Simulation summary

V4ZrS10 [P-3m1], ε_biax = -1% in the (0001) plane by LDA -> N(E) within ~0.4 eV of E_F 0.658 states/eV per atom, spin polarization near E_F 11.70 %, maximum site-projected spin moment 0.488 Bohr magnetons
WTaS4 [P-6m2] by rev-vdW-DF2 -> cell volume per atom 18.6 Å³ per atom
Hf2FeIn [P4/mmm] by rSCAN -> calculated energy band gap 0.00 eV
Ga2ZrO5 [Cmcm] by r2SCAN -> cell volume per atom 12.1 Å³ per atom
MoPt2 [Immm], 8 GPa by HSE12s -> cell volume per atom 14.4 Å³ per atom; vs observed: MoPt2 (Immm) at ambient pressure: volume = 15.06 Å³/atom (diffraction)
CoPdNi [Imm2] by PBEsol -> a-axis length 2.590 Å, b-axis length 3.538 Å, c lattice constant 7.799 Å, D_calc 10.41 g/cm^3, mean nearest-neighbor separation 2.502 Å, minimum first-shell distance around Co 2.487 Å
Ce2Co2PbGeH2 [P4mm] by PBEsol -> magnetic moment per atom 0.07 μB/atom
SnO [Pmn21], shear strain of +3.6% between the [001] and [010] directions by r²SCAN+D3(BJ) -> calculated min. direct gap 2.352 eV; vs observed: unstrained SnO (P4/nmm): smallest direct gap = 2.27 eV
Mn6NO [R-3] by HSE06 (remark: not the ground state; doubtful) -> calculated energy band gap 0.00 eV
ScNbBi [I4/mmm] by optPBE-vdW -> cell volume per atom 22.6 Å³ per atom
TiNbCo4 [Pmma] by PET-OMat-S (machine-learned potential) -> cell volume per atom 12.4 Å³ per atom
Mg3Nb2O8 [C2/m] by r2SCAN -> cell volume per atom 11.7 Å³ per atom
TaPt4SSe9 [P3m1] by rev-vdW-DF2 -> formation energy -0.46 eV per atom
Nb5Rh [C2/m] by r2SCAN -> calculated energy band gap 0.00 eV
MoRuCoAl [Pmmm], on the lattice of TaRuCoAl by PBEsol -> mean nearest-neighbor separation 2.597 Å, mean distance d_avg of the 8 nearest atoms from the Mo site 2.608 Å
Rb2NiH4 [I4/mmm] by PBEsol+DMFT -> calculated energy band gap 1.64 eV